According to HSEsol, beta-KBiSe<sub>2</sub> has an a-axis length of 4.223 angstrom and a c of 22.891 angstrom. Experimentally, it has a = 4.264, c = 23.029 Å (298 K, diffraction).